DFT results

LiAlO2 (P41212) by LDA → sound velocity, longitudinal 7.94 km/s, transverse sound velocity vt 4.32 km/s, θD 661 K [measured: LiAlO2 (phase not stated): Debye temperature 676 K (calorimetric, low-temperature heat capacity)]
MnP-type PtGe (Pnma) by r²SCAN → mean atomic volume 16.4 Å3/atom [measured: volume 16.08 Å³/atom (diffraction)]
AgCd2GaS4 (Pmn21) by rVV10 → E_f -0.59 eV atom⁻¹
monoclinic NbSe3 (P2_1/m) by HSE06+D3 → mean atomic volume 20.1 Å3/atom [measured: volume 21.24 Å³/atom (diffraction)]
1T-ZrSe2 (P-3m1) by PBE0 → highest Γ-point phonon frequency including LO-TO splitting 270 1/cm
spinel CdSc2S4 by rev-vdW-DF2 → lattice constant a 10.745 Å [measured: a = 10.733 Å (spinel)]
rock-salt CaSe by HSEsol → E_f -2.25 eV atom⁻¹ [measured: formation enthalpy -368.4 kJ/mol]
hexagonal Fe2BP3O12 (P6_3/m) by PBE0 → calculated VBM–CBM gap 4.93 eV
SrFe2As2 (I4/mmm) by revPBE+D3 → mean atomic volume 17.8 Å3/atom [measured: volume 19.04 Å³/atom (diffraction)]
trigonal SrCd2Sb2 (P-3m1) by PBE0 → E_f -0.65 eV atom⁻¹
Cr2N (P-31m) by revPBE+D3 → site-resolved spin magnetic moment of Cr 0.71 μ_B
Ba3ThSe7 (Imm2) by r²SCANh → lattice constant a 5.848 Å, cell length b 12.561 Å, unit-cell edge length c 9.608 Å
Fe2CoGa (F-43m) by PET-OMATPES (a learned potential that was trained on r²SCAN), at its own relaxed structure and not DFT's → E_f -0.14 eV atom⁻¹
trirutile ZnTa2O6 by revPBE+D3 (remark: of the electrons alone, at long wavelengths) → refractive index 2.35, birefringence magnitude 0.0776
orthorhombic BiSeI (Pnma) by BLYP (remark: it relaxed far from the starting structure) → mean atomic volume 56.1 Å3/atom [measured: volume 32.34 Å³/atom (293 K, diffraction)]
D022 TiAl3, r2SCAN-optimized structure by RPA (remark: from hcp Ti) → E_f -0.40 eV atom⁻¹ [measured: formation enthalpy -142.26 kJ/mol, or -0.36861 eV/atom (298 K)]